Simulation summary

Compound	Space group	Case	Theory	Remark	Result	lab value
Mg1 N2 Sn1	P3m1	-	PET-MAD-S 1.6 (machine-learned potential)	-	enthalpy of formation -0.41 eV atom⁻¹	-
ScAlO3	R32	-	SevenNet-l3i5 (machine-learned potential)	-	lowest optical phonon frequency at Γ (imaginary shown as negative) 196.8 cm^-1	-
rock-salt NdTe	-	-	DFT-r2SCAN	-	electronic DOS in a window of about ±0.2 eV centered on the Fermi energy 2.131 states/eV per atom; mean magnitude of the group velocity on the Fermi surface 1.266 10⁵ m/s; spin polarization near E_F 86.26 %; largest single-site spin moment (m_max) 3.098 μB	ordered moment = 1.1 μB (cubic, for Nd, 4.2 K)
K1 La1 O6 Ti2	P4/mmm	-	DFT-r2SCAN	-	calculated electronic band gap 2.46 eV	-
Al2 As5 Ga2 In1	Cm	-	DFT-PBE	-	m_h* (harmonic average over directions) 0.102 m₀	-
B2 Co1 Fe1	Pmc2_1	-3.6% equibiaxial strain in (001), other strain components zero	SCAN	-	net magnetic moment μ 0.29 μB/atom	-
C4 Co4 Sr1 Y1	F222	-	MACE-MPA-0 (machine-learned potential)	-	enthalpy of formation -0.10 eV atom⁻¹	-
Cd1 Mg1 O6 Zn4	P2/m	+1.6% equibiaxial strain in (001), other strain components zero	mBJ	-	electron effective mass m* 0.30 m₀	-
Ge5 N8 Si1	F-43m	(111) in-plane biaxial strain of +3%	HSE06@PBE	-	calculated E_g (direct) 2.441 eV	-
Hg1 K6 Te4	P6_3mc	-	PW91	-	electron effective mass m* 0.29 m₀	-
hexagonal VB2	-	-	DFT-r2SCAN	-	electronic DOS in a window of about ±0.2 eV centered on the Fermi energy 0.382 states/eV per atom; mean magnitude of the group velocity on the Fermi surface 5.081 10⁵ m/s	-
cubic perovskite PbHfO3	-	-	DFT-PBE	-	average volume per atom 14.3 Å³/atom	PbHfO3 (Pbam): volume = 14.12 Å³/atom (diffraction)
Sc5InN6	P2/m	-	PET-OMAD-S (machine-learned potential)	-	average volume per atom 11.4 Å³/atom	-
Cu1 Ga1 I4	I-4	(001) in-plane biaxial strain of +0.75%	DFT-PBE	-	calculated electronic band gap 1.55 eV	-
SrHfCu8Ge2	Cmmm	-1.6% biaxial strain in the (010) plane	DFT-PBEsol	doubtful	strain energy 5.695 meV/atom	-
Fe1 O6 Ru1 Sb2	C2/m	-	HSE03	-	largest single-site spin moment (m_max) 4.002 μB	-